DFT results

Calculations on Ta4Cr3WN8 [P-6m2, No. 187] with GGA-PBEsol yield a density of electronic states g(E) within roughly 0.4 eV on either side of the Fermi level of 0.500 states/eV per atom, an electron spin polarization in an energy window around EF of 54.17 %, a highest spin moment of any atom of 1.039 μ_B and an energy of mixing ΔE_mix (reference states: TaWN2 and TaCrN2, both in space group P-6m2) of -20.87 meV atom⁻¹. With PBE+D3(BJ), we obtain for a neutral Hf-on-Zr antisite defect (Hf_{Zr}) in HfZrSe2Te2 [P2/m, No. 10] (24-atom supercell, elemental reference states) a defect formation enthalpy ΔHf of 0.14 eV. Calculations on K6NbSbSe8 [R3] with r²SCAN yield an atomic volume of 32.6 Å³/atom. Experiment gives Au (Fm-3m) a mean surface energy of 1.41 J/m² (near melting point). Calculations on fcc gold(001) surface (t_film = 10.3 Å) with GGA-PBEsol yield a surface energy per unit area of 1.18 J m-2. Calculations on Sn2TeS2Se [Cm, No. 8] with PBE+D3(BJ) yield an average distance from S to its 3 nearest neighbors of 2.609 Å and an average distance from Te to its 3 nearest neighbors of 2.895 Å. With GGA-PBE, we obtain for a (10-10) film of AlAs (about 14 Å thick) an E_vac − E_CBM of 3.70 eV. With DFT-LDA, we obtain for chromium monoboride(001) surface [Cmcm, No. 63] (t_film = 10.1 Å) (remark: doubtful) a density of electronic states g(E) within roughly 0.2 eV on either side of the Fermi level of 0.894 states/eV per atom. In experiments on YTaO4 (P2/c), the formation enthalpy is -2067 kJ/mol (M' monoclinic, powder, 298 K, oxide melt solution calorimetry with literature oxide enthalpies). With SevenNet-l3i5 (machine-learned potential), we obtain for M'-YTaO4 [P2/c] a heat of formation of -3.25 eV per atom.